tetragonal Li2CaGeSe4 in I-42m | evGW@r²SCAN | calculated electronic band gap 3.0 eV
WC-type tantalum carbide | MACE-MPA-0 (machine-learned potential) | VRH shear modulus G 88.78 GPa | VRH Young's modulus 242.5 GPa | elastic tensor component C11 473.5 GPa | elastic tensor component C12 223.6 GPa | elastic tensor component C13 175.4 GPa | elastic tensor component C33 623.5 GPa [measured: TaC (Fm-3m): shear modulus 216 GPa (room-temperature experiment of Brown et al. 1966), Young's modulus 560 GPa]
orthorhombic ZrSnTe4 in Cmc2_1, uniaxially strained by +0.75% along [010] | HSE06+D3 | lattice parameter a 4.054 Å | unit-cell edge length b 16.75 Å | c lattice constant 11.35 Å | theoretical density 6.210 g/cm³ | average nearest-neighbor distance ⟨dNN⟩ 2.815 Å | minimum distance from Te to its nearest neighbors 2.715 Å
PtMn in P4/mmm | DFT-LDA (remark: doubtful: the run may have ended in a false, metastable or unconverged electronic or spin state) | cell volume per atom 13 Å³ per atom [measured: volume 14.66 Å³/atom (diffraction)]